{"compound": "Hf2VS2Se4", "space_group": "P3m1", "system": "on the lattice of Hf2ZrS2Se4", "method": "r²SCAN+D3(BJ)", "nearest-neighbor distance averaged over all atoms [Å]": 2.581, "avg. NN distance at the V site (6 neighbors) [Å]": 2.519}
{"compound": "Cu2HgSnSeS2Te", "space_group": "Cm", "method": "r2SCAN", "heat of formation [eV/atom]": -0.31}
{"compound": "Ni2AgAl3", "space_group": "Cmmm", "method": "GAM", "lowest q = 0 optical phonon frequency ν_opt (minus sign if imaginary) [1/cm]": 73.71}
{"compound": "Sn", "space_group": "P-62m", "method": "LAK", "volume per atom [Å³/atom]": 30.2, "lab value": "Sn (I41/amd): volume 27.05 Å³/atom (diffraction)"}